DFT results

* orthorhombic SnGeSi2O8 in #71, uniaxially strained by +1% along [100]: DFT-PBEsol mean atomic volume 9.3 Å³/atom
* Nb4C3Si MAX phase, uniaxially strained by -2% along [0001]: DFT-r2SCAN average strain perpendicular to the loading direction 0.647 %
* tetragonal HfZr2TiO8 in #82: WC heat of formation -3.53 eV per atom
* Pb3SnRu2O9 in P4/mmm, +1% biaxial strain in the (110) plane: SevenNet-0 (machine-learned potential) mean atomic volume 13.4 Å³/atom
* trigonal NiAs2O6 in #162: PET-OMat-S (machine-learned potential) isotropic shear modulus μ (Hill approximation) 77.13 GPa, polycrystalline Young's modulus (Hill) 196.4 GPa, single-crystal elastic constant C11 341.9 GPa, single-crystal elastic constant C12 139.2 GPa, single-crystal elastic constant C13 59.61 GPa, single-crystal elastic constant C33 187.0 GPa
* tetragonal Mg2PbSbBr3 in #123, 2 GPa: RPBE DOS near E_F (about ±0.2 eV) 0.126 states/eV per atom
* orthorhombic silicon disulfide in #72: DFT-HSE06 theoretical VBM–CBM gap 3.76 eV
* double perovskite Ba2CaTeO6, 3 GPa: DFT-PBEsol effective mass of electrons 0.47 mₑ
* brownmillerite Sr2In2O5, uniaxially strained by +0.8% along [100]: HSE06@PBE theoretical minimum direct energy gap 2.263 eV
* α-lead(II) oxide in #129: DFT (LDA) (remark: doubtful) orientationally averaged effective hole mass (harmonic average) 0.417 mₑ
* trigonal Ga3Sc2AlPN5 in #143, (11-20) in-plane biaxial strain of +4.5%: DFT-PBEsol theoretical VBM–CBM gap 1.95 eV
* trigonal barium disilicide in #164, +1.5% shear deformation between [11-20] and [0001]: MACE-MPA-0 (machine-learned potential) (remark: without LO-TO splitting) highest optical phonon frequency at Γ 349 1/cm [observed: BaSi2 (orthorhombic, Pnma): highest zone-centre phonon 486 cm⁻¹ (film, Raman microscopy)]
* monoclinic KLaHf2O6 in #12: MACE-MPA-0 (machine-learned potential) heat of formation -3.36 eV per atom
* monoclinic CsLuC2O6 in #15: DFT-PBEsol mean atomic volume 15.1 Å³/atom
* Sb in R-3m: r²SCAN+D4 B_0 64 GPa [observed: Sb (trigonal, R-3m): bulk modulus 42 GPa]
* monoclinic Cd4HgS2Te3 in #8, (100) in-plane biaxial strain of -2%: Stillinger-Weber (force field) strain energy per atom 6.610 meV atom⁻¹, average in-plane stress (tensile positive) -1.781 GPa
* rhombohedral Ba3NiGaO6 in #167: PBE+U net magnetization 0.09 μ_B/atom
* rhombohedral Cd7S5Se2 in #160, (0001) in-plane biaxial strain of -4.5%: DFT-r2SCAN theoretical VBM–CBM gap 0.79 eV
* CrBr3, sheet: DFT-HSE06 theoretical VBM–CBM gap 3.05 eV
* CaBaHfZrO6 in Pm, +3% uniaxial strain along [100], other dimensions held: DFT-PBEsol (remark: doubtful) orientationally averaged effective hole mass (harmonic average) 1.995 mₑ
* monoclinic Mg2Hg2Se3Te in #8: DFT-PBE lowest zone-centre optic mode frequency (negative when imaginary) 23.11 1/cm
* monoclinic ordered W0.625Mo0.375 in #3: DFT-r2SCAN DOS near E_F (about ±0.2 eV) 0.448 states/eV per atom
* MnSe in P63/mmc, on the lattice of MnTe: MS2 electronic DOS g(E_F) 0.121 states/eV per atom, spin polarisation in the vicinity of the Fermi level 6.96 %, highest spin moment of any atom 4.471 μB
* trigonal ordered GaP0.5As0.5 in #156: DFT-PBE (remark: without LO-TO splitting) highest optical phonon frequency at Γ 336 1/cm
* rhombohedral Li8HfO6 in #148, (0001) in-plane biaxial strain of -1%: GLLB-SC (remark: doubtful) effective mass of electrons 0.69 mₑ
* Al5Ga3Te4Se4, sheet, -0.8% biaxial strain in its plane: DFT-PBE theoretical minimum direct energy gap 1.187 eV
* pyrochlore-type lanthanum zirconate, uniaxially strained by -2% along [110]: DFT-PBEsol mean atomic volume 13.9 Å³/atom [observed: unstrained La2Zr2O7 (Fd-3m): volume 14.26 Å³/atom (diffraction)]
* Sb2Se2Te, 2D sheet, +1.5% in-plane biaxial strain: SCAN theoretical minimum direct energy gap 1.044 eV
* monoclinic SnGeSiN4 in #8, (001) in-plane biaxial strain of +0.5%: DFT-PBEsol longest N bond length in the first coordination shell 2.142 Å, out-of-plane strain ε_⊥ for the (001) orientation -0.189 %
* monoclinic ordered Ge0.25Si0.75O2 in #12, (001) in-plane biaxial strain of +1%: DFT-PBE theoretical VBM–CBM gap 3.55 eV
* tetragonal HfAu2 in #139: DFT-r2SCAN DOS near E_F (about ±0.2 eV) 0.473 states/eV per atom, mean Fermi speed 3.305 10⁵ m/s
* fluorite titanium dioxide: rigid-ion Morse (force field) relative total energy (Pbcn phase taken as zero) 584.3 meV atom⁻¹